BaGe (Cmcm): calculated and measured properties

Volume: experiment: 32.45 Å³/atom (diffraction) | calculated: r2SCAN+rVV10 32.42 Å³/atom; revPBE 35.05 Å³/atom; r2SCAN meta-GGA 33.11 Å³/atom; GGA-PBE 33.8 Å³/atom; PET-OMat-S (machine-learned potential) 34.12 Å³/atom; AM05 32.26 Å³/atom; PET-OMAD-S (machine-learned potential) 31.89 Å³/atom; DFT-LDA 30.41 Å³/atom; PET-MAD-S 1.6 (machine-learned potential) 33.09 Å³/atom; GGA-PBEsol 31.73 Å³/atom; PBE+D3 32.55 Å³/atom